First-principles data

B2NP (P-6m2, No. 187)
functional: rVV10
remark: doubtful
Hill shear modulus: 38.12 GPa
Hill Young's modulus E_H: 99.76 GPa
elastic stiffness constant C11: 407.3 GPa
elastic stiffness constant C12: 226.3 GPa
elastic stiffness constant C13: -0.02 GPa
elastic stiffness constant C33: 32.13 GPa

MgZnSn2O6 (R3)
functional: rigid-ion Morse (force field)
Hill shear modulus: 64.32 GPa
Hill Young's modulus E_H: 168.7 GPa
elastic stiffness constant C11: 288.2 GPa
elastic stiffness constant C12: 115.1 GPa
elastic stiffness constant C13: 81.43 GPa
elastic stiffness constant C33: 228.0 GPa

zinc-blende CdTe (F-43m)
functional: Stillinger-Weber (force field)
Hill shear modulus: 19.92 GPa
Hill Young's modulus E_H: 51.71 GPa
elastic stiffness constant C11: 63.38 GPa
elastic stiffness constant C12: 32.25 GPa
elastic stiffness constant C44: 23.50 GPa
measured: shear modulus 14 GPa (polycrystal, 298 K), Young's modulus 35.9 GPa (ceramic, 298 K, hot pressed), C11 53.8 GPa (single crystal, 300 K), C12 38.3 GPa (cubic, single crystal, 77 K, ultrasonic or resonance frequency), C44 19.6 GPa (zinc blende)

Ga3NPAs (Imm2, No. 44)
functional: PBEsol+D3(BJ)
Hill shear modulus: 51.90 GPa
Hill Young's modulus E_H: 132.1 GPa
Voigt-Reuss-Hill Poisson ratio ν_VRH: 0.272
H_V (empirical estimate): 7.837 GPa
longitudinal wave speed c_L in a polycrystal: 5.639 km s⁻¹
polycrystalline transverse sound velocity: 3.154 km s⁻¹

ZrTiNb4Si12 (P2, No. 3)
functional: PET-MAD-S 1.6 (machine-learned potential)
Hill shear modulus: 129.9 GPa
Hill Young's modulus E_H: 302.9 GPa
Voigt-Reuss-Hill Poisson ratio ν_VRH: 0.166
longitudinal wave speed c_L in a polycrystal: 7.805 km s⁻¹
polycrystalline transverse sound velocity: 4.941 km s⁻¹
Debye temperature from elastic constants: 660.6 K

TiSn3S8 (R-3m)
functional: SevenNet-l3i5 (machine-learned potential)
Hill shear modulus: 20.24 GPa
Hill Young's modulus E_H: 51.49 GPa
elastic stiffness constant C11: 67.27 GPa
elastic stiffness constant C12: 23.87 GPa
elastic stiffness constant C13: 20.30 GPa
elastic stiffness constant C33: 75.71 GPa

CdMg4SSe4 (Imm2)
functional: PET-OMat-S (machine-learned potential)
Hill shear modulus: 15.86 GPa
Hill Young's modulus E_H: 42.72 GPa
Voigt-Reuss-Hill Poisson ratio ν_VRH: 0.347
longitudinal wave speed c_L in a polycrystal: 4.421 km s⁻¹
polycrystalline transverse sound velocity: 2.141 km s⁻¹
Debye temperature from elastic constants: 239.5 K

AuCl (P4_2/ncm, No. 138)
functional: LDA
Hill shear modulus: 8.38 GPa
Hill Young's modulus E_H: 22.48 GPa
elastic stiffness constant C11: 39.15 GPa
elastic stiffness constant C12: 33.00 GPa
elastic stiffness constant C13: 17.08 GPa

Co6TiSiGe5 (P6mm, No. 183)
functional: SevenNet-l3i5 (machine-learned potential)
Hill shear modulus: 69.65 GPa
Hill Young's modulus E_H: 184.6 GPa
elastic stiffness constant C11: 255.7 GPa
elastic stiffness constant C12: 126.1 GPa
elastic stiffness constant C13: 117.3 GPa
elastic stiffness constant C33: 368.7 GPa

BiSbS3 (R3m, No. 160)
functional: PBE+D3(BJ)
Hill shear modulus: 24.74 GPa
Hill Young's modulus E_H: 61.02 GPa
elastic stiffness constant C11: 97.87 GPa
elastic stiffness constant C12: 27.64 GPa
elastic stiffness constant C13: 21.18 GPa

FeCoPt (P3m1, No. 156)
functional: EAM (force field)
Hill shear modulus: 48.36 GPa
Hill Young's modulus E_H: 133.0 GPa
elastic stiffness constant C11: 282.4 GPa
elastic stiffness constant C12: 152.1 GPa
elastic stiffness constant C13: 114.2 GPa
elastic stiffness constant C33: 269.1 GPa

In2GaAlSe6 (P-6m2, No. 187)
functional: MACE-MPA-0 (machine-learned potential)
Hill shear modulus: 13.58 GPa
Hill Young's modulus E_H: 37.76 GPa
elastic stiffness constant C11: 77.78 GPa
elastic stiffness constant C12: 68.36 GPa
elastic stiffness constant C13: 32.43 GPa
elastic stiffness constant C33: 97.71 GPa

Ce3TiO8 (C2/m)
functional: MACE-MPA-0+D3(BJ) (machine-learned potential)
Hill shear modulus: 53.52 GPa
Hill Young's modulus E_H: 147.6 GPa
Voigt-Reuss-Hill Poisson ratio ν_VRH: 0.379
longitudinal wave speed c_L in a polycrystal: 6.413 km s⁻¹
polycrystalline transverse sound velocity: 2.830 km s⁻¹
Debye temperature from elastic constants: 411.5 K

InScNP (P3m1)
functional: PET-OMat-S (machine-learned potential)
Hill shear modulus: 29.45 GPa
Hill Young's modulus E_H: 79.44 GPa
elastic stiffness constant C11: 138.5 GPa
elastic stiffness constant C12: 71.51 GPa
elastic stiffness constant C13: 59.85 GPa
elastic stiffness constant C33: 130.2 GPa

SnSi7 (P-43m), on the lattice of GeSi7
functional: PET-OMat-S (machine-learned potential)
Hill shear modulus: 49.64 GPa
Hill Young's modulus E_H: 127.6 GPa
elastic stiffness constant C11: 146.9 GPa
elastic stiffness constant C12: 75.25 GPa
elastic stiffness constant C44: 61.76 GPa
Voigt-Reuss-Hill Poisson ratio ν_VRH: 0.285

KBaI2Br (P4/mmm, No. 123)
functional: SevenNet-0 (machine-learned potential)
Hill shear modulus: 5.14 GPa
Hill Young's modulus E_H: 14.40 GPa
elastic stiffness constant C11: 47.72 GPa
elastic stiffness constant C12: 16.50 GPa
elastic stiffness constant C13: 12.74 GPa
elastic stiffness constant C33: 38.36 GPa